With r²SCAN, we obtain for the (101) surface plane of Hg2 O7 S2 (P2) an ionization potential (IP) of 8.0 eV.
Calculations on double perovskite Nd2CoMnO6 with HSE06 yield a crystallographic density Dx of 7.19 g/cm3.
Calculations on Sr2CrOsO6 (strontium chromium osmium oxide) (I4/m) with r2SCAN+U yield a net magnetization of 0.0 μB per atom. In experiments on Sr2CrOsO6 (R-3), the saturation moment per atom is 0.022 μB (polycrystal, 4.5 K, vibrating-sample magnetometry up to 35 T).
Calculations on the (20-1) surface plane of NbV5C3 (niobium vanadium carbide) (C2/m) with r²SCAN yield a γ_surf of 3.0 J/m².
Calculations on LiBa3Sc2GaAs2O5 (I-4m2) (light: sun, lifetime: 1, gap: HSE06, bands: semilocal) with a photovoltaic cell's simulation (drift-diffusion, with HSE06's gap and AMSET on r2SCAN's bands) yield a η_cell under solar irradiation of 15.9 %, a Voc (solar illumination) of 0.74 V, an Isc per watt of incident sunlight of 282 mA/W and a fill factor under solar illumination of 76 %.
With r2SCAN+U+rVV10, we obtain for SnVO2 (tin vanadium oxide) (P-1) a volume of 15 A^3/atom.
With r2SCAN+rVV10, we obtain for the Lu-V-Bi compound LuVBi2 (Cmcm) a crystallographic density Dx of 10.11 g/cm3, a formation energy ΔEcp relative to the most competing phases of 65 meV per atom, an energy of cohesion of 4.07 eV/atom and a total density of states (TDOS) at EF of 0.38 per eV per atom.
With r²SCAN, we obtain for K2CaZr(C2O4)4·8H2O (I-4) a crystallographic density Dx of 2.06 g/cm3, a formation energy ΔEcp relative to the most competing phases of 31 meV per atom and an energy of cohesion of 4.84 eV/atom.
With r2SCAN+U, we obtain for PdTiO2 (palladium titanium oxide) (P-3m1) a heat of formation of -2.2 eV/atom.
Calculations on Sn3Se5 (P-6m2) with r2SCAN+rVV10 yield a heat of formation of -0.3 eV/atom.
With r²SCAN, we obtain for Cu5NbO4 (copper niobium oxide) (P2/c) (remark: the magnetic order is undecided) a net magnetization of 0.0 μB per atom.
With r²SCAN, we obtain for the (21-30) surface plane of Al1 N1 O4 (P6_1) a γ_surf of 0.5 J/m².